Calculated properties

At the r2SCAN meta-GGA level, K2In2SiGe3O12 [P1] shows a volume per atom of 13.1 Å3/atom. At the DFT-LDA level, the calcium manganese lead germanide Ca2Mn4PbGe3 [Amm2] (on the lattice of Ba2Mn4PbGe3) shows a N(E) within ~0.2 eV of E_F of 0.573 states/eV per atom, a spin polarization near the Fermi level of -17.18 % and a maximum local spin moment of 2.284 Bohr magnetons. At the r2SCAN+rVV10 level, rhombohedral FeLaO3 (-2% uniaxial strain along [0001]) shows a spin polarization near the Fermi level of -18.78 %, a maximum local spin moment of 3.923 Bohr magnetons, a total energy per atom referenced to zero strain of 3.729 meV/atom and a uniaxial stress (tension positive) of -4.552 GPa. In experiments on unstrained FeLaO3 (Pnma), the ordered moment is 3.77 μB (powder, for Fe, time-of-flight neutron diffraction). According to MACE-MPA-0 (machine-learned potential), Ag3NO3S [R3c] has a volume per atom of 15.2 Å3/atom. Measurements on Ag3NO3S (P213) find a volume of 15.58 Å³/atom (diffraction). According to DFT (PBEsol), TaSi4C3Ge2 [Cm] has a min. optical phonon freq. at Γ (imag. as negative) of 19.77 cm^-1. At the DFT (PBEsol) level, CrNiO3 [R-3] shows a bulk modulus of 216 GPa. At the TASK level, the lead magnesium tin sulfide Pb2MgSnS4 [P2/m] (on the lattice of Pb2MgSnSe4) shows a computed band gap of 1.10 eV. According to PET-OMat-S (machine-learned potential), the calcium tin lead telluride Ca3SnPb2Te6 [C2/m] has a v_t (polycrystal) of 1.930 km s⁻¹ and an elastic Debye temperature θ_D of 197.9 K. At the HSE06 hybrid DFT level, the nickel germanide NiGe [P4/nmm] shows a volume per atom of 12.9 Å3/atom. Experiment gives NiGe (Pnma) a volume of 13.40 Å³/atom (diffraction). At the DFT-LDA level, BiO2 [C2/c] shows a computed band gap of 1.30 eV. Measurements on it find an optical gap of 2.0 eV (at an unstated temperature). According to r2SCAN meta-GGA, rock-salt InN [Fm-3m] has a volume per atom of 12.6 Å3/atom. Experiment gives InN (P63mc) a volume of 15.39 Å³/atom (diffraction). At the BEEF-vdW level, the Ba-Mg-Hg-Al compound BaMgHg2Al2 [P-3m1] shows a min. optical phonon freq. at Γ (imag. as negative) of 32.53 cm^-1. According to DFT-LDA, CuF6Ge [P-1] has a magnetization M of 0.12 μ_B/atom. At the HSE06 hybrid DFT level, the cobalt ruthenium palladium silicide CoRuPd2Si2 [P-4m2] shows a magnetization M of 0.43 μ_B/atom. At the OFR2 level, the Hf-Zr-Rh compound Hf2Zr3Rh [R-3m] shows a N(E) within ~0.2 eV of E_F of 1.160 states/eV per atom. At the r2SCAN+rVV10 level, Cd2Hg2SeTe3 [P3m1] shows a volume per atom of 33.2 Å3/atom. According to HSE06 hybrid DFT, the palladium copper sulfide PdCuS2 [Pmna] (on the lattice of PtCuS2) has a computed band gap of 0.00 eV. At the r2SCAN meta-GGA level, the hafnium germanide HfGe [Fm-3m] shows a maximum phonon frequency at Γ (simulation cell) of 221.7 cm^-1, a Poisson's ratio (Voigt–Reuss–Hill average) of 0.302, a polycrystalline longitudinal elastic wave velocity v_l of 4.353 km s⁻¹, a v_t (polycrystal) of 2.318 km s⁻¹ and an elastic Debye temperature θ_D of 285.2 K. According to HSE06 hybrid DFT, the nickel tin fluoride NiSnF6 [R-3] (-2% uniaxial strain along [0001]) has a maximum local spin moment of 1.817 Bohr magnetons, a total energy per atom referenced to zero strain of 0.992 meV/atom and a uniaxial stress (tension positive) of -1.115 GPa. According to EV93, AlB3Ga2N2Sb4 [Cm] has a N(E) within ~0.4 eV of E_F of 0.196 states/eV per atom. At the BLYP level, YPdZnGe2 [I-4m2] (remark: doubtful: it includes the strain energy of another functional's geometry) shows a heat of formation of -0.50 eV/atom. According to r2SCAN meta-GGA, C4HfSiZr2 [P3m1] (+0.75% biaxial strain in the (11-20) plane) (remark: doubtful) has a low-frequency dielectric constant of 19.0. At the r2SCAN meta-GGA level, the tantalum hafnium niobium carbide Ta4Hf3NbC4 [P1] shows a N(E) within ~0.4 eV of E_F of 0.471 states/eV per atom, a G_H of 109.3 GPa, a Young's modulus E in the Hill approximation of 280.0 GPa, a maximum phonon frequency at Γ (simulation cell) of 666.4 cm^-1, a mixing enthalpy with respect to C2/m TaNbC and C2/m TaHfC of 0.850 meV/atom and a Poisson's ratio (Voigt–Reuss–Hill average) of 0.281. According to DFT (PBEsol), MgGa2Se4 [I-42m] has a computed E_g^dir of 1.129 eV. When MgGa2Se4 (defect chalcopyrite-like, tetragonal, I-4) is measured, the band gap is 2.96 eV (powder, 300 K, UV-Vis-NIR diffuse reflectance).